DFT results

Formula & Symmetry & Theory & Result & observed \\
\hline
CaAs₂O₆ & P3̄1m, trigonal & HSE06 & calculated Eg (direct) 6.01 eV; calculated band gap with SOC 5.71 eV & - \\
Al₂GaP₃ & Cc, monoclinic & HSE06 & calculated Eg (direct) 2.61 eV; calculated band gap with SOC 2.24 eV & - \\
sulvanite-type TaCu₃Te₄ & - & HSE06 & calculated Eg (direct) 2.25 eV & - \\
HfLi₂TeO₆ & R3, rhombohedral & HSE06 & calculated Eg (direct) 5.55 eV; calculated band gap with SOC 5.16 eV & band gap = 3.98 eV (powder) \\
BiInO3 & Pna21 & HSE06 & calculated Eg (direct) 4.31 eV & - \\
Ta₂Ca₂O₇ & Imma, orthorhombic & HSE06 & calculated Eg (direct) 5.11 eV; ρ_calc 6.45 g/cm^3; decomposition energy (negative if stable) 16 meV atom⁻¹ & - \\
Sb2Te2S & R-3m & HSE06 & calculated Eg (direct) 0.50 eV; calculated band gap with SOC 0.20 eV & - \\
c-ZrO₂ & - & HSE06 & calculated Eg (direct) 5.38 eV & ZrO2 (monoclinic, P21/c): smallest direct gap = 5.3 eV (electron energy loss spectroscopy) \\
CdSe₂O₅ & C2/c, monoclinic & HSE06 & calculated Eg (direct) 4.71 eV; calculated band gap with SOC 4.59 eV & - \\
SnNiF₄ & P1̄, triclinic & HSE06 & calculated Eg (direct) 4.56 eV; ρ_calc 5.01 g/cm^3; decomposition energy (negative if stable) 32 meV atom⁻¹ & - \\
melilite-type ZnSr₂Si₂O₇ & - & HSE06 & calculated Eg (direct) 6.28 eV & - \\
GaNaP & C2/m, monoclinic & HSE06 & calculated Eg (direct) 1.19 eV; calculated band gap with SOC 1.08 eV; ρ_calc 3.25 g/cm^3; decomposition energy (negative if stable) 55 meV atom⁻¹ & - \\
CdLu₂O₄ & Fd3̄m, cubic & HSE06 & calculated Eg (direct) 3.82 eV; calculated band gap with SOC 3.79 eV & - \\
FeAl3 & P42/mnm & HSE06 & calculated Eg (direct) 1.39 eV & - \\
antiperovskite Mg₃SbN & - & r2SCANh & calculated Eg (direct) 1.77 eV; calculated band gap with SOC 1.53 eV; ρ_calc 4.25 g/cm^3; decomposition energy (negative if stable) -39 meV atom⁻¹ & Mg3SbN (Pm-3m): smallest direct gap = 1.3 eV (film, 295 K, optical absorption onset) \\
SnAu₃P₇ & P2₁/m, monoclinic & HSE06 & calculated Eg (direct) 0.75 eV; calculated band gap with SOC 0.46 eV & - \\
beta-MoMgO₄ & - & HSE06 & calculated Eg (direct) 5.22 eV & band gap = 4.97 eV (single crystal, optical absorption edge) \\
V₃Ga₂O₈ & R3̄m, rhombohedral & HSE06 & calculated Eg (direct) 1.13 eV & - \\
AlGaCaSe₄ & P4/nbm, tetragonal & HSE06 & calculated Eg (direct) 3.47 eV & - \\
Zn₄CaO₅ & P3m1, trigonal & HSE06 & calculated Eg (direct) 1.99 eV & - \\
Be₂SrN₂ & I4/mcm, tetragonal & HSE06 & calculated Eg (direct) 3.19 eV & - \\
AcLiS₂ & P2₁/c, monoclinic & HSE06 & calculated Eg (direct) 3.51 eV; calculated band gap with SOC 3.06 eV & - \\
Zn₂AgBO₄ & I4̄2m, tetragonal & HSE06 & calculated Eg (direct) 3.14 eV & - \\
PdSO₃ & C2/m, monoclinic & r2SCAN+rVV10 & calculated Eg (direct) 1.50 eV & - \\
Y₂Si₂O₇ & P2₁/c, monoclinic & HSE06 & calculated Eg (direct) 7.05 eV & - \\
In₅La₃O₁₂ & Ia3̄d, cubic & HSE06+D3 & calculated Eg (direct) 3.81 eV; calculated band gap with SOC 3.80 eV; ρ_calc 6.78 g/cm^3; decomposition energy (negative if stable) 52 meV atom⁻¹ & - \\
hexagonal perovskite Ta₄Ba₅O₁₅ & - & HSE06 & calculated Eg (direct) 4.67 eV; ρ_calc 7.96 g/cm^3; decomposition energy (negative if stable) -22 meV atom⁻¹ & - \\
MgSiO₃ post-perovskite & - & HSE06 & calculated Eg (direct) 7.03 eV & MgSiO3 (enstatite, Pbca): band gap = 8.8 eV (300 K, normal-incidence specular reflectance) \\
wurtzite GaN & P6₃mc, hexagonal & r2SCAN+rVV10 & calculated Eg (direct) 2.36 eV & band gap = 3.4 eV (hexagonal) \\
Li2Ba2HfSe5 & C2/m & HSE06 & calculated Eg (direct) 1.93 eV; ρ_calc 5.41 g/cm^3 & - \\
W₂MnYO₈ & P2/c, monoclinic & r2SCANh & calculated Eg (direct) 0.61 eV; ρ_calc 7.41 g/cm^3; decomposition energy (negative if stable) 52 meV atom⁻¹ & - \\
sphalerite-type CdTe & - & r2SCANh & calculated Eg (direct) 1.65 eV; ρ_calc 5.66 g/cm^3; decomposition energy (negative if stable) -357 meV atom⁻¹ & band gap = 1.44 eV (cubic, direct), density = 5.85 g/cm³ (300 K) \\